DFT results

## GdSI in Pmmn
r2SCAN+D3(BJ) results
calculated bandgap: 2.42 eV

## (010)-oriented orthorhombic BaPb4Se5 surface in Immm, 12.4 Å thin film
HSE06 results
calculated bandgap: 1.70 eV

## Mg3YCu3, (0001) surface slab, ≈9-Å-thick layer, indices in the ordered crystal's lattice basis
LDA results
calculated bandgap: 0.00 eV

## (110)-oriented tetragonal Sc4AgCu surface in P4/mmm, 9.1 Å thin film
HISS results
calculated bandgap: 0.00 eV

## Ca3Pd in Pnma
HSE06 results
calculated bandgap: 0.00 eV

## monoclinic HfTiPt2Se8 in C2
HISS results
calculated bandgap: 1.01 eV

## CaTiF6, (001) surface slab, thickness ≈ 8 Å, H substituted for the outermost F
HSE12s results
calculated bandgap: 4.87 eV

## Y2GeSb, (001) surface slab, thickness ≈ 8 Å, indices referred to the ordered cell, Lu substituted for the outermost Y
PBEsol results
calculated bandgap: 0.00 eV

## Pd2Au6Al in C2/m, (100) surface, 21.1 Å film
HSE06 results
calculated bandgap: 0.00 eV

## (001)-oriented tetragonal Y5GeTe4 surface in I4/m, 12.0 Å thin film
HSEsol results
calculated bandgap: 0.00 eV

## thortveitite-type Co2As2O7
r2SCAN+rVV10 results
calculated bandgap: 1.43 eV

## tetragonal La4CuZn in P4/mmm
WC results
calculated bandgap: 0.00 eV

## Pb5HgTe6 in C2/m, (010) surface, 13.5 Å film
HSE06 results
calculated bandgap: 1.34 eV

## monoclinic In7GaAl2P8Sb2 in Pm
MS0 results
calculated bandgap: 0.00 eV

## CuAu2Te4 in C2/m
LDA results
calculated bandgap: 0.00 eV

## ScZrBi, (001) film, about 8 Å thick (on the ordered crystal's own axes)
PBEsol results
calculated bandgap: 0.00 eV

## tetragonal TaW2Mo5 in I4/mmm
LDA results
calculated bandgap: 0.00 eV

## cubic Sr2AuSb in Fm-3m
PBEsol results
calculated bandgap: 0.49 eV

## (0001)-oriented rhombohedral Ca2Y2Au3 surface in R-3m, 16.3 Å thin film
LDA results
calculated bandgap: 0.00 eV

## (100)-oriented tetragonal Pt4ZnAl3 surface in I4/mmm, 6.0 Å thin film
PBEsol results
calculated bandgap: 0.00 eV

## (100)-oriented tetragonal Ti4Co surface in I4/m, 10.5 Å thin film
r²SCAN results
calculated bandgap: 0.00 eV

## orthorhombic Sr2ZnO3 in Immm
r²SCAN results
calculated bandgap: 1.50 eV

## Sb2SSe2 in C2/m
HSE06+D3(BJ) results
calculated bandgap: 0.31 eV
measured: Sb2SSe2 (alloy, Pnma): band gap 1.25 eV (nanostructure, optical absorption)

## (100)-oriented tetragonal Sr2CoWO6 surface in I4/m, 5.5 Å thin film
LDA results
remark: not the ground state
calculated bandgap: 0.33 eV

## orthorhombic CaIr2B2 in Fddd
HSE06 results
calculated bandgap: 0.00 eV

## Pt3Al in Pm-3m, (311) surface, 5.8 Å film
r2SCAN+rVV10 results
calculated bandgap: 0.00 eV

## (110)-oriented tetragonal CaCuAs surface in I41md, 5.8 Å thin film
HSE06 results
calculated bandgap: 1.05 eV

## Zr3Al2O in P4132, (001) surface, 5.5 Å film
HSE06 results
remark: doubtful: the gap is so narrow that the bands may be crossed or inverted
calculated bandgap: 0.12 eV

## monoclinic ZnSnPSb in Cc
B1WC results
calculated bandgap: 1.06 eV

## Hf2PdCu in P4/mmm
HSE06 results
calculated bandgap: 0.00 eV

## LaBr3, (0001) surface slab, around 11 Å in thickness
HSE06 results
calculated bandgap: 4.53 eV

## (110)-oriented elpasolite Rb2NaCrF6 surface, 5.9 Å thin film
HSE06 results
calculated bandgap: 5.05 eV